Computed values

Compound	Symmetry	Theory	Remark	Result	lab value
Cd3S3TeZn	#160	PBEsol	doubtful	average high-frequency dielectric constant 7.590; static refractive index n(0) averaged over directions 2.755	-
α-PbO2-type GeO2	-	PBEsol	-	average high-frequency dielectric constant 4.529	GeO2 (P42/mnm): electronic permittivity 4.4 (along c)
ZnHgIn4S8	F-43m	PBE	doubtful	average high-frequency dielectric constant 8.387; static refractive index n(0) averaged over directions 2.896	-
AlGaN3Y	#8	PBE	-	average high-frequency dielectric constant 5.864; static refractive index n(0) averaged over directions 2.422	-
ScF3	Pm-3m	PBEsol	-	average high-frequency dielectric constant 2.254; static refractive index n(0) averaged over directions 1.501; birefringence (ne − no) 0.000	refractive index 1.401 (at 589 nm)
Al2CS	#160	PBE	-	average high-frequency dielectric constant 7.023	-
AgF4KLi2	#82	PBE	-	average high-frequency dielectric constant 2.309; static refractive index n(0) averaged over directions 1.520; birefringence (ne − no) -0.011	-
GeO8Si3	#1	r²SCAN+D3(BJ)-ATM	-	average high-frequency dielectric constant 2.060; static refractive index n(0) averaged over directions 1.435	-
ilmenite CdSnO3	R-3	PBEsol	doubtful	average high-frequency dielectric constant 4.997; static refractive index n(0) averaged over directions 2.235	-
Mg2Cd2SeS3	Cm	PBEsol	-	average high-frequency dielectric constant 5.252; static refractive index n(0) averaged over directions 2.292	-
Ag3Br4Cu	#215	r²SCAN+D4	doubtful	average high-frequency dielectric constant 4.506; static refractive index n(0) averaged over directions 2.123	-
zinc-blende ZnSe	F-43m	PBEsol	doubtful	average high-frequency dielectric constant 7.458; static refractive index n(0) averaged over directions 2.731	electronic permittivity 6.1 (zincblende), refractive index 2.4 (at 2500 nm)
ScLaBiAlO6	R3	LDA	-	average high-frequency dielectric constant 5.674; static refractive index n(0) averaged over directions 2.382; birefringence (ne − no) -0.037	-
O4SSe3Th4	#107	r2SCAN	-	average high-frequency dielectric constant 7.303; static refractive index n(0) averaged over directions 2.703	-
MgO5Zn4	#44	r2SCAN	-	average high-frequency dielectric constant 3.974; static refractive index n(0) averaged over directions 1.994	-
I4LaO4Y3	#107	PBE+D3(BJ)	-	average high-frequency dielectric constant 4.948; static refractive index n(0) averaged over directions 2.224; birefringence (ne − no) -0.172	-